DFT results

A (0001)-oriented surface of Li2AuP (lithium gold phosphide) (P63/mmc) (3.9 Å thick film) was studied in DFT (LDA), where its calculated band gap equals 0.00 eV.

The (100) surface of BaTe3 (P-421m) (11.9 Å film) was studied in DFT-HSE06, where its ionization potential equals 5.41 eV.

Within DFT-PBEsol, the Si2CGe(11-20) surface (R3m) (5.1 Å thick film) is found to have a work function of 4.84 eV.

A sheet of Ge4SSeTe2 (Pm) (1 layer) was studied in DFT (LDA), where its formation energy equals -0.09 eV/atom.

A neutral O vacancy in NiO (R-3m) (28-atom cell) was studied in DFT-PBEsol, where its mean outward shift of the defect site's first shell of neighbours equals -0.124 Å and its largest shift of a host atom equals 0.128 Å.

A thin (100)-oriented layer of Mn2AlSb (manganese aluminum antimonide) (roughly 10 angstroms thick, using the ordered phase's crystallographic axes, outermost antimony atoms replaced by arsenic) was studied in DFT-PBE, where its magnetic moment equals 1.30 μB/atom.

orthorhombic Co2C (ε_biaxial = +3.6%, strain plane (001)) was studied in DFT-PBE, where its lattice constant a equals 4.516 Å, its lattice constant b equals 4.519 Å and its lattice constant c equals 2.788 Å. Experimentally, Co2C (Pnnm) has a = 4.465 Å (powder, on the paper's own axes).

α-cristobalite GeO2 (P41212) was studied in HSE06@PBE, where its calculated smallest direct gap equals 5.420 eV. Experimentally, GeO2 (rutile, P42/mnm) has a band gap of 4.68 eV (10 K, optical absorption).

In substituting for Ge in GeSc2Te4 (I-4m2) (1 in 5) was studied in DFT-PBE, where its lattice constant a equals 5.935 Å, its lattice constant c equals 11.82 Å, its mean distance from the doped site to its 6 nearest neighbours equals 3.066 Å and its change in volume per atom equals 1.265 %.

A P-for-S substitution (PS) in a sheet of In6TeSe3S2 (1 out of 6) was studied in r2SCAN+D3(BJ) (remark: doubtful: it includes the strain energy of another functional's geometry), where its substitution energy equals 2.12 eV.

Within DFT-PBEsol, a neutral native B interstitial (B_i) in YB6 (yttrium boride) (Pm-3m) (28-atom simulation cell, Y-rich chemical potentials) is found to have a formation energy of 3.91 eV.

Within DFT-r2SCAN, a Si-for-Al substitution (SiAl) (site 1 of 3) in InAlPAs (P3m1) (1 out of 9) is found to have a substitution energy of 2.04 eV.

Within DFT-r2SCAN, a Ga-for-Ge substitution (GaGe) (next to 1 Ge and 3 Si) in SnGe2Si5 (P3m1) (1 out of 8) is found to have a density of states within about 0.4 eV of the Fermi level of 0.077 states/eV per atom.

Within DFT-HSE06, Ni2GeO4 (Fd-3m) (remark: doubtful) is found to have a largest spin moment on one atom of 1.704 μB. In the lab, it shows an ordered moment of 2.2 μB (spinel, for Ni, neutron diffraction).

the half-Heusler LuPtBi(110) surface (6.9 Å thick film) was studied in DFT-PBE, where its work function equals 3.77 eV.

Within DFT-PBEsol, Hf2Zr3VN6 (hafnium zirconium vanadium nitride) (C2) is found to have a volume of 11.2 Å³/atom.

Hf2AsO2Cl (P21) was studied in PBEsol0, where its calculated band gap equals 2.53 eV.

Within PW91, the intermetallic Ni2Cu3(001) surface (C2/m) (10.6 Å thick film) is found to have a calculated band gap of 0.00 eV.

A neutral Pb vacancy (next to 5 Se and 1 Te) in Sn2Pb3Se4Te (I4mm) (30-atom cell, from the pure elements) was studied in SevenNet-l3i5 (machine-learned potential), where its formation energy equals 1.12 eV.

A (11-20)-oriented surface of Sn3Si (tin silicide) (P3m1) (6.6 Å thick hydrogen-passivated film) was studied in DFT-PBE, where its calculated band gap equals 1.64 eV.

Within rSCAN, the Hg2MgSeTe2(100) surface (I-4m2) (9.2 Å thick film) (remark: doubtful: it includes the strain energy of another functional's geometry) is found to have a surface energy of 0.21 J/m2.

Within DFT-PBEsol, Zr at a substitutional site (ZrLa) in La (I4/mmm) (1 out of 36) is found to have a lattice constant a of 3.607 Å, a lattice constant c of 5.114 Å, a mean distance from the doped site to its 12 nearest neighbours of 3.494 Å and a change in volume per atom of -1.426 %.

BaPbSO5 (Cm) was studied in DFT-PBE (remark: doubtful), where its mean distance from Ba to its 3 nearest neighbours equals 2.681 Å.

A (100)-oriented surface of CaN2 (calcium nitride) (I4/mmm) (3.6 Å thick film) was studied in DFT-PBEsol, where its work function equals 2.87 eV.

A neutral Ge vacancy (VGe) (site 1 of 5) in SiGe (Cm) (30-atom simulation cell, Ge-rich chemical potentials) was studied in DFT-r2SCAN (remark: doubtful: it includes the strain energy of another functional's geometry), where its formation energy equals 3.65 eV.

A neutral native Sb interstitial (Sb_i) in BaSb2O6 (P-31m) (27-atom supercell, elemental reference states) was studied in DFT-PBE (remark: doubtful: it includes the strain energy of another functional's geometry), where its formation energy equals 4.59 eV.

An isolated sheet of MgCdI4 (magnesium cadmium iodide) was studied in DFT-HSE06, where its ionization potential equals 7.06 eV.

Neutral In on the Al site (InAl) (6-fold site) in InAlO3 (indium aluminum oxide) (Cm) (30-site supercell) was studied in DFT-r2SCAN, where its mean outward shift of the defect site's first shell of neighbours equals 0.179 Å and its largest shift of a host atom equals 0.236 Å.

Within TPSS, the alpha-CsCl(110) surface (5.8 Å thick film) is found to have an ionization potential of 5.51 eV. When CsCl (Pm-3m) is measured, the ionisation energy is 7.71 eV (photoelectric threshold).

The (010) surface of Al3AsSb2 (Imm2) (19.1 Å film) was studied in DFT-PBEsol, where its ionization potential equals 4.92 eV.

Within DFT-HSE06, an isolated sheet of PtS2 (platinum sulfide) (P-3m1) (3L) is found to have a calculated band gap of 1.06 eV. In the lab, PtS2 (1T layered, P-3m1) shows a band gap of 1.03 eV (few layers, film, 3.8 nm, 77 K, STS).

Within DFT-PBE, WMoC2 (tungsten molybdenum carbide) (P-3m1) is found to have a lattice constant a of 2.917 Å, a lattice constant c of 5.727 Å, a density of 11.95 g/cm³, a mean distance to the nearest neighbour of 2.209 Å and a shortest distance between two atoms of 2.208 Å.